{"formula": "LiGaTe2", "sg": "P3m1", "experimental value": "LiGaTe2 (I-42d): highest zone-centre phonon 340 cm⁻¹ (Raman and infrared spectra)", "xc": "rVV10", "remark": "without LO-TO splitting", "highest Γ-point phonon frequency [cm-1]": 420}
{"formula": "2H-YCuO2", "sg": "P63/mmc", "xc": "r²SCAN", "remark": "without LO-TO splitting", "highest Γ-point phonon frequency [cm-1]": 737}
{"formula": "LaNbAl4", "sg": "F-43m", "case": "on the lattice of ScNbAl4", "xc": "r²SCAN", "remark": "without LO-TO splitting", "highest Γ-point phonon frequency [cm-1]": 521}
{"formula": "Hf2Al", "sg": "P63/mmc", "xc": "HSE", "remark": "without LO-TO splitting", "highest Γ-point phonon frequency [cm-1]": 306}
{"formula": "ScAg2Ga2", "sg": "I4/mmm", "case": "fixed YAg2Ga2 cell", "xc": "r²SCAN", "remark": "without LO-TO splitting", "highest Γ-point phonon frequency [cm-1]": 261}
{"formula": "SrMg2TeO6", "sg": "R-3", "xc": "HSE", "remark": "without LO-TO splitting", "highest Γ-point phonon frequency [cm-1]": 767}
{"formula": "CoGe2 (cobalt digermanide)", "sg": "Cmce", "case": "ε_biax = -1.5% in the (001) plane", "xc": "GGA-PBEsol", "remark": "without LO-TO splitting", "highest Γ-point phonon frequency [cm-1]": 312}
{"formula": "TlF (thallium(I) fluoride)", "sg": "P4/nmm", "case": "at 0.5 gigapascals", "xc": "DFT-LDA", "remark": "without LO-TO splitting", "highest Γ-point phonon frequency [cm-1]": 238}
{"formula": "ordered In0.2Al0.8N", "sg": "Imm2", "case": "ε_biax = -1% in the (001) plane", "xc": "r²SCAN", "remark": "without LO-TO splitting", "highest Γ-point phonon frequency [cm-1]": 801}
{"formula": "CaZrTi2O7", "sg": "C2", "xc": "GGA-PBEsol", "remark": "without LO-TO splitting", "highest Γ-point phonon frequency [cm-1]": 845}
{"formula": "KGaGeS4", "sg": "I-4", "case": "fixed KGaSnS4 cell", "xc": "HSE", "remark": "without LO-TO splitting", "highest Γ-point phonon frequency [cm-1]": 376}
{"formula": "LiSr2AgO4", "sg": "P4/mmm", "xc": "SevenNet-0 (machine-learned potential)", "remark": "without LO-TO splitting", "highest Γ-point phonon frequency [cm-1]": 523}